Calculated properties

Q: What does r2SCAN+D3(BJ) give for MoSeTe (space group No. 186)?
A: The mean atomic volume is 22.8 Å³/atom.

Task: estimate the DFT (PBE) result for WMoN2 (space group No. 156) (-0.5% uniaxial deformation along [11-20]).
Answer: unit-cell edge length a 2.940 Å, c-axis lattice parameter 6.363 Å, crystal density 10.77 g/cc, mean NN distance 1.995 Å, shortest center-to-vertex distance in the Mo coordination polyhedron 2.003 Å and longest center-to-vertex distance in the Mo coordination polyhedron 2.059 Å

Q: What does DFT-LDA give for HfZr2WF12 (space group No. 166)?
A: The formation enthalpy is -3.13 eV per atom.

Q: What does PBE+SOC give for rock-salt HfC (space group Fm-3m) (-1.5% biaxial strain in the (110) plane)?
A: The mean density of states in a window of roughly ±0.2 eV centred on EF is 0.137 states/eV per atom.

Q: What does GW (G₀W₀@PBEsol) give for LaAlO3 (space group No. 74) ((001) biaxial strain, ε = +3.6%)?
A: The theoretical electronic band gap is 5.17 eV.
Experimentally, unstrained LaAlO3 (perovskite) has a band gap of 5.6 eV (d-state bandgap).

Task: estimate the revPBE result for ZrTa2C3 (space group No. 12) (remark: doubtful: it includes the strain energy of another functional's geometry).
Answer: relative energy E_rel (reference: Immm ordering) -9.230 meV per atom

Q: What does r2SCAN+D4 give for NaI (space group P63/mmc)?
A: The mean atomic volume is 40.4 Å³/atom.
In experiments on NaI (Fm-3m), the volume is 33.90 Å³/atom (diffraction).

Q: What does PW91 give for NiCuAl2 (space group No. 123) ((001) biaxial strain, ε = +3.6%)?
A: The lowest optical-branch frequency at the BZ center (negative for an imaginary mode) is 146.3 cm^-1.

Q: What does DFT (PBE) give for an atomically thin sheet of CrCl3 (remark: doubtful: it includes the strain energy of another functional's geometry)?
A: The formation enthalpy is -1.18 eV per atom.

Task: estimate the DFT-LDA result for Ni3Al (space group No. 225).
Answer: ⟨vF⟩ 3.243 10⁵ m/s

Task: estimate the PET-OMat-S (machine-learned potential) result for Ag2Cu3NiSn2 (space group Pm) (-1.5% uniaxial strain along [010]).
Answer: mean atomic volume 15.9 Å³/atom

Task: estimate the DFT (PBEsol) result for a sheet of CdTiCl6 (+0.8% biaxial strain in its plane) (remark: without LO-TO splitting).
Answer: top zone-centre optical mode 373 cm^-1